When Fe$_3$W$_2$Si (space group P6$_3$/mmc, hexagonal) (120-degree spin ordering) is calculated with LDA, the magnetic moment per atom is 0.0 μ_B/atom.

When Be$_4$NaAs$_3$ (space group P4/mmm, tetragonal) is calculated with BEEF-vdW, the formation enthalpy is -0.2 eV/atom.

When Ni6InGaN (space group P42/mmc) is calculated with PET-OMat-S (machine-learned potential), the Voigt–Reuss–Hill shear modulus is 51.64 GPa, the polycrystalline Young's modulus (Hill) is 140.8 GPa, the maximum zone-centre phonon frequency ω$_{max}$ of the modelled cell is 580.1 cm-1, the energy relative to the F$\bar{4}$3m ordering is -11.78 meV atom⁻¹, the Poisson's ratio (Voigt–Reuss–Hill average) is 0.363 and the polycrystalline longitudinal sound velocity is 5.229 km s⁻¹.

We ran SevenNet-0 (machine-learned potential) on Mn$_2$MgC (space group R3m, rhombohedral) and found that its volume per atom is 12 Å³ per atom.

We ran SOGGA on wurtzite HgTe (space group P63mc) and found that its Voigt–Reuss–Hill shear modulus is 13.69 GPa, its polycrystalline Young's modulus (Hill) is 37.14 GPa, its elastic tensor component C$_{11}$ is 62.58 GPa, its elastic tensor component C$_{12}$ is 37.44 GPa, its elastic tensor component C$_{13}$ is 28.71 GPa and its elastic tensor component C$_{33}$ is 74.43 GPa. In experiments on HgTe (F-43m), the shear modulus is 14.7 GPa and the Young's modulus is 39.4 GPa (290 K, Hill average from single-crystal stiffnesses).

We ran r²SCAN on Cd$_3$N$_2$ (space group C2/m, monoclinic) and found that its mean first-shell distance at the Cd site is 2.438 Å.

We ran PBEsol on Nb$_3$V$_3$Ge$_2$Si (space group P$\bar{6}$2m, hexagonal) (at p = 10 GPa) and found that its relative volume change is -4.810 %.

When Cd$_2$Mg$_2$S$_3$Se (space group C2, monoclinic) is calculated with MN12-SX, the directionally averaged hole effective mass (harmonic mean) is 0.622 m₀.

We ran r²SCAN on tetragonal tungsten bronze Nb$_5$Li$_2$K$_3$O$_{15}$ (space group P4/mbm, tetragonal) (+3% biaxial (110) strain at constant perpendicular cell length) and found that its directionally averaged hole effective mass (harmonic mean) is 2.046 m₀, its E$_{strained}$ − E$_{unstrained}$ is 28.92 meV atom⁻¹ and its ⟨σ$_∥$⟩ (tension positive) is 11.27 GPa.

When AlCd$_2$NaTe$_4$ (space group I$\bar{4}$2m, tetragonal) is calculated with r²SCAN, the lowest optical phonon frequency at Γ (imaginary shown as negative) is 34.86 cm-1.

We ran PBEsol on Zn$_3$Rh$_4$Sb (space group I4/mmm, tetragonal) and found that its bulk modulus B is 199 GPa.

When InCaF$_6$ (space group Fm$\bar{3}$m, cubic) is calculated with WC, the density of states N(E) averaged over approximately E$_F$ ± 0.2 eV is 1.672 states/eV per atom.

When Co$_8$Pt (space group I4/mmm, tetragonal) is calculated with EAM (force field), the elastic tensor component C$_{44}$ is 92.68 GPa, the Poisson's ratio (Voigt–Reuss–Hill average) is 0.358, the polycrystalline longitudinal sound velocity is 4.874 km s⁻¹, the isotropic aggregate V$_S$ is 2.295 km s⁻¹ and the Debye temperature (elastic) is 341.3 K.

We ran PBEsol on Nb4WCr3N4 (space group Amm2) and found that its lowest optical phonon frequency at Γ (imaginary shown as negative) is 130.6 cm-1.

We ran HISS on tetragonal CHN and found that its computed direct band gap is 9.587 eV.

We ran rev-vdW-DF2 on C$_2$H$_3$AgClN (space group P2$_1$/m, monoclinic) (at p = 3 GPa) and found that its volume per atom is 12 Å³ per atom.